Formula, Symmetry, System, Theory, Remark, Result, measured
Ge3SiO8, Immm, "-3.6% uniaxial strain along [100], other dimensions held", DFT-LDA, -, directionally averaged hole effective mass (harmonic mean) 1.314 mₑ; strain energy per atom 23.13 meV per atom; σ_uniaxial (tensile > 0) -24.66 GPa, -
BaNiAl4O8, "Imm2, #44", -, PBE+U, -, cell volume per atom 12.5 A^3/atom, -
Mg6S3Se2Te, "Cm, #8", -, PET-OMAD-S (machine-learned potential), -, cell volume per atom 25.3 A^3/atom, -
ZrTiSi4, F222, -, DFT (PBEsol), -, formation energy from the elements -0.63 eV atom⁻¹, -
iron(II) telluride, "Cmcm, #63", constrained to the VTe lattice, HSE06 hybrid DFT, -, net magnetization 0.02 Bohr magnetons per atom, -
baddeleyite titanium dioxide, -, -, HSE06 hybrid DFT, -, computed energy band gap 3.81 eV, TiO2 (TiO2(B)): band gap 3.0 eV (n-type)
ordered Sn0.25Si0.25Ge0.5, "P-4m2, #115", -, MACE-MPA-0 (machine-learned potential), -, K_0 57 GPa, -
TlGaTeSe, "P4/mbm, #127", -, DFT (PBEsol), -, directionally averaged hole effective mass (harmonic mean) 0.431 mₑ; relative energy E_rel (reference: Ima2 ordering) -4.872 meV per atom, -
MgZn2O3, "Cmc21, #36", uniaxial [010] strain of +1.6%, DFT (PBE), -, strain energy per atom 1.151 meV per atom; σ_uniaxial (tensile > 0) 1.949 GPa, -
InB3N4, P3m1, -, DFT (PBE), -, elastic stiffness coefficient c33 574.2 GPa; elastic stiffness coefficient c44 126.4 GPa, -
MoRuSe2Te2, P2/m, -, DFT (PBE), -, cell volume per atom 21.8 A^3/atom, -
ZrTaNb5N7, Cm, -, SCAN, -, computed energy band gap 0.00 eV, -
zircon-type scandium phosphate, -, under biaxial strain of -0.5% in the (001) plane, DFT (PBEsol), -, cell volume per atom 10.4 A^3/atom, unstrained ScPO4 (I41/amd): volume 10.43 Å³/atom (diffraction)
platinum disulfide, "P-3m1, #164", -, GFN1-xTB (tight binding), without LO-TO splitting, top zone-centre optical mode 255 cm-1, "PtS2 (P-3m1): highest zone-centre phonon 343 cm⁻¹ (film, Raman)"
silica, "P6322, #182", at 6 gigapascals, Tersoff (force field), -, lowest zone-center optical phonon frequency (negative if imaginary) -223.5 cm-1, -
SrZrC2I2, Cm, +1.6% biaxial strain in the (001) plane, DFT-LDA, -, cell volume per atom 23.6 A^3/atom, -
CsCl-type HfIr, -, -, BLYP, doubtful, N(E) within ~0.2 eV of E_F 1.005 states/eV per atom; average v_F 5.046 10⁵ m/s, -
YScAlN3, "Imm2, #44", uniaxial [001] strain of +2.4%, r2SCAN meta-GGA, -, average electron effective mass 0.34 mₑ, -
ordered Ge0.875Si0.125, "P3m1, #156", -, r2SCAN meta-GGA, -, lowest zone-center optical phonon frequency (negative if imaginary) 54.13 cm-1, -
ordered Ge0.5Si0.5O2, "I-4, #82", -, optB88-vdW, -, elastic stiffness coefficient c33 77.88 GPa; elastic stiffness coefficient c44 31.01 GPa; polycrystalline Poisson's ratio ν (Hill average) 0.235; polycrystalline P-wave velocity 4.561 km/s; transverse sound velocity v_t of the polycrystalline aggregate 2.684 km/s; Debye temperature from elastic constants 364.7 K, -
SiGeP2O, "P21, #4", under biaxial strain of +1.5% in the (010) plane, LAK, -, average electron effective mass 0.46 mₑ, -
W, Im-3m, "-1.5% biaxial strain in the (110) plane, other dimensions held", EAM (force field), -, strain energy per atom 17.16 meV per atom; mean in-plane stress σ_∥ (positive = tensile) -13.51 GPa, -
Ta8CN7, Pm, -, r2SCAN meta-GGA, -, a-axis lattice constant 5.618 Å; lattice parameter b 6.465 Å; length of lattice vector c 5.736 Å; density 12.42 g cm⁻³; mean NN distance 2.051 Å; conventional unit-cell parameter β 90.46 degrees, -
Cr4S3OBr4, -, "sheet, biaxial in-plane strain ε = +2%", DFT-LDA, -, "maximum local spin moment 3.224 Bohr magnetons; strain energy per atom 7.916 meV per atom; average in-plane stress σ_2D (+ tensile, − compressive) 2.427 N/m", -